| Compound | Symmetry | System | measured | Functional | Remark | Result |
|---|---|---|---|---|---|---|
| gamma-MnO<sub>2</sub> | C2/m, No. 12 | - | volume 9.73 Å³/atom (diffraction) | HISS | not the ground state | volume 9.5 A^3/atom |
| CoCu | P-3m1, No. 164 | - | - | HSE06 | - | elastic constant C<sub>44</sub> -77.81 GPa; largest local magnetic moment (spin contribution) 2.120 Bohr magnetons |
| IrSi<sub>2</sub>TiY<sub>2</sub> | P-4m2, No. 115 | on the lattice of Y2TiCoSi2 | - | r2SCAN | - | mean nearest-neighbour distance 2.690 Å; ⟨d⟩ from the Ir site to its 8 NNs 2.686 Å |
| Cd<sub>4</sub>SSe<sub>2</sub>Te | P-4m2, No. 115 | - | - | MACE-MPA-0+D3(BJ) (machine-learned potential) | - | elastic constant C<sub>44</sub> 19.74 GPa; Poisson's ratio (Voigt–Reuss–Hill average) 0.378; v<sub>L</sub> (polycrystal) 3.395 km/s; aggregate shear-wave velocity V<sub>S</sub> 1.505 km/s; elastic-constant Debye temperature T<sub>D</sub> 163.9 K |